At the r2SCAN meta-GGA level, CdGeAs2 (Pna21) shows a volume per atom of 25.3 A^3/atom.
At the r2SCAN meta-GGA level, ScTaFe2 (Fm-3m) shows a density of 9.71 g/cm3, a formation energy with respect to competing phases of 133 meV per atom, a cohesive energy of 5.32 eV per atom and a density of states at the Fermi level of 0.36 per eV per atom.
According to r2SCAN meta-GGA, Sc4TaC4 (C2/m) has a formation energy from the elements of -0.68 eV per atom.
At the r2SCAN meta-GGA level, LiAgAu2Ti2O6 (C2/m) shows a formation energy from the elements of -2.03 eV per atom.
According to r2SCAN meta-GGA, the Ba8SnO6 (001) surface (I4/mmm) has a workfunction of 2.55 eV.
According to r2SCAN meta-GGA, the LiFe2Ir4Ga (213) surface (I41/amd) has a surface energy σ of 2.48 J/m².
According to DD-r2SCANH with spin-orbit coupling, Mg24Zn7RuO32 (Pm-3m) has a calculated band gap of 4.33 eV.
According to r2SCAN meta-GGA, Sr5Ge2Te2 (Cmce) has a total magnetic moment per atom of 0.00 μB/atom.
According to r2SCAN meta-GGA, CsSc6Se8 (P2/m) has a K0 of 41 GPa.
According to HSE06 hybrid DFT, SrSn3Se4 (R-3m) has a calculated Eg^dir of 0.46 eV and a bandgap calculated with spin–orbit coupling (SOC) of 0.40 eV.
According to r2SCAN meta-GGA, Ni2TiIn (Pmma) has a formation energy from the elements of -0.28 eV per atom. Experiment gives Ni2TiIn (Fm-3m) a formation enthalpy of -114 kJ/mol (by high-temperature direct reaction calorimetry).
At the r2SCAN+rVV10 level, the ordered SnTe0.125S0.875 (2-1-13) surface (R3) (remark: perhaps lowered by a distortion) shows a surface energy σ of 0.38 J/m².
At the r2SCAN meta-GGA level, MgInI3 (Pnma) shows a total magnetic moment per atom of 0.00 μB/atom.
At the r2SCAN meta-GGA level, CsPd14AgBS2 (P1) shows a total magnetic moment per atom of 0.00 μB/atom.
According to r2SCAN meta-GGA, ordered Mg0.25Cd0.75Pd (I4/mmm) has a formation energy from the elements of -0.53 eV per atom.
At the r2SCAN meta-GGA level, Mg2CdO3 (P-3m1) shows a density of 5.51 g/cm3, a formation energy with respect to competing phases of 56 meV per atom and a cohesive energy of 4.52 eV per atom.
At the r2SCAN+rVV10 level, Al5As3S3 (Pc) shows a K0 of 55 GPa.
At the r2SCAN meta-GGA level, YZr2 (P6/mmm) shows a formation energy from the elements of 0.09 eV per atom.
According to r2SCAN+rVV10, the TlCu3O2 (10-10) surface (P-3m1) (remark: perhaps lowered by a distortion) has a surface energy σ of 0.47 J/m².
According to r2SCAN meta-GGA, BaSbF7 (P-1) has a total magnetic moment per atom of 0.00 μB/atom.
According to HSE06 hybrid DFT, La4W6O23F (P-1) has a volume per atom of 15.3 A^3/atom.
According to r2SCAN meta-GGA, the CaNi4Zn8 (100) surface (I4/mmm) (slab: large) has a r²SCAN ΔE_ads(C) of 2.81 eV, a r²SCAN ΔE_ads(O) of -1.40 eV and an E_ads(C) − E_ads(O) (r2SCAN) of 4.21 eV.
At the DFT (PBEsol) level, CaCu2Be2Si (Cmmm) shows a formation energy from the elements of -0.22 eV per atom.
According to r2SCAN meta-GGA, Ti19Ge2S36 (P-3m1) has a formation energy from the elements of -1.45 eV per atom.
According to r2SCAN meta-GGA, interstitial H in ScMg5 (Cmmm) has a difference in total cell magnetic moment (with minus without one interstitial H atom) of 0.00 μ_B.
At the r2SCAN meta-GGA level, Eu3Ru2H10 (P-4m2) shows a volume per atom of 13.0 A^3/atom.
At the r2SCAN meta-GGA level, the (111) face of iron monoxide (FeO) (C2/c) shows an IP of 3.77 eV.
At the r2SCAN meta-GGA level, Sr2(SeO4)2·H2O (P3121) shows a formation energy from the elements of -1.67 eV per atom.
According to r2SCAN+D4, a neutral selenium monovacancy in GaSe2 (P-1) (in the selenium-rich limit) has a defect formation enthalpy ΔHf of 0.87 eV.
At the DFT (PBEsol) level, CdSnF4 (C2/c) shows a density of 5.64 g/cm3 and a formation energy with respect to competing phases of 23 meV per atom.
According to r2SCAN meta-GGA, ordered Ga0.25Al0.75Sb (I-42m) has a K0 of 55 GPa.
According to r2SCAN meta-GGA, PbZr2O6 (P21/c) has a formation energy from the elements of -2.79 eV per atom.